| Compound | Symmetry | System | lab value | Functional | Remark | V/N [Å³ per atom] |
|---|---|---|---|---|---|---|
| MgTiO3 | I4/mcm | - | MgTiO3 (R-3): volume 10.25 Å³/atom (diffraction) | MACE-MPA-0 (machine-learned potential) | - | 11 |
| ordered Ta₀.₆Nb₀.₄C | R3̄m | - | - | PET-OMat-S (machine-learned potential) | - | 11 |
| FePtPdNi | R3m | under biaxial strain of -1% in the (101̄0) plane | - | DFT-PBEsol | - | 13 |
| copper | - | - | volume 11.49 Å³/atom (180 K, diffraction) | GFN1-xTB (tight binding) | - | 14 |
| TaCo₃ | R3̄m | - | volume 12.21 Å³/atom (diffraction) | MACE-MPA-0 (machine-learned potential) | - | 12 |
| SrGa₂As₂ | P2₁/c | - | - | DFT-PBEsol | - | 24 |
| θ-tantalum nitride | - | - | volume 10.78 Å³/atom (diffraction) | DFT-PBE | - | 11 |
| HfVS₄ | P6̄m2 | spin-unpolarized | - | PBE+D3(BJ) | - | 19 |
| rock-salt barium sulfide | Fm3̄m | at 1.5 GPa | BaS (Fm-3m) at ambient pressure: volume 32.58 Å³/atom (diffraction) | DFT-PBE | - | 32 |
| phenacite-type germanium nitride | - | under biaxial strain of +1% in the (0001) plane | - | PET-OMAD-S (machine-learned potential) | - | 13 |
| ZrCd3 | Pm-3m | - | ZrCd3 (P4/mmm): volume 20.99 Å³/atom (diffraction) | DFT-PBEsol | - | 20 |
| HfSnS₄ | P3̄m1 | - | - | optB88-vdW | - | 23 |
| Rb3TiF7 | P4/mbm | -0.5% biaxial strain in the (001) plane | unstrained Rb3TiF7 (P4/mbm): volume 18.28 Å³/atom (diffraction) | DFT-PBE | - | 19 |
| AgAl | P6̄m2 | - | AgAl (R-3m): volume 17.18 Å³/atom (diffraction) | EAM (force field) | doubtful: it relaxed to a cell whose proportions differ from the given one's by over 8% | 17 |
| BiRuFe₂O₆ | R3 | - | - | DFT-PBE | - | 12 |
| ScInGa₂O₆ | R3 | - | - | DFT-PBEsol | - | 11 |
| Pb₂SnSeTe₂ | Imm2 | under biaxial strain of -0.8% in the (010) plane | - | CHGNet 0.3.0 (machine-learned potential) | - | 33 |
| Ba₃SrO₂I₄ | Cm | - | - | MACE-MPA-0 (machine-learned potential) | - | 36 |
| LaPd5 | P6/mmm | - | volume 17.97 Å³/atom (diffraction) | DFT-PBE | - | 19 |
| TaPtSe₂Te₂ | Pm | - | - | PBE+D3(BJ) | - | 23 |
| ordered Ge₀.₁₂₅Si₀.₈₇₅ | P4̄m2 | - | - | DFT (LDA) | - | 20 |
| InGaPSb | Pmm2 | - | - | PBE+D3+SOC | - | 28 |
| Zr2MoRu3Si3 | Amm2 | +0.75% biaxial strain in the (001) plane | - | DFT-PBEsol | - | 15 |
| thallium indium disulfide-II | - | - | volume 23.39 Å³/atom (diffraction) | DFT-PBEsol | - | 23 |
| In₂AlP₃ | P3m1 | uniaxial [0001] strain of +0.8% | - | GFN1-xTB (tight binding) | - | 25 |
| Rb₂CdSe₂O₆ | R3̄m | - | volume 17.07 Å³/atom (298 K, diffraction) | DFT-PBEsol | - | 17 |
| rock-salt rubidium bromide | Fm3̄m | under biaxial strain of +3% in the (110) plane | unstrained RbBr (Fm-3m): volume 40.65 Å³/atom (diffraction) | DFT-PBE | - | 45 |
| Mg₂SbS₂ | P6₃/mmc | - | - | DFT (LDA) | - | 23 |
| tetragonal sodium niobate | P4/mbm | - | NaNbO3 (Pbcm): volume 11.88 Å³/atom (diffraction) | MACE-MPA-0 (machine-learned potential) | - | 12 |
| Sc₃Ni₄Si₄ | Immm | - | - | DFT-PBE | - | 14 |
| Ag6PAs | P4/mmm | - | - | DFT-PBEsol | - | 17 |
| mercury sulfide | P6₃mc | - | HgS (F-43m): volume 25.05 Å³/atom (diffraction) | SevenNet-l3i5 (machine-learned potential) | - | 27 |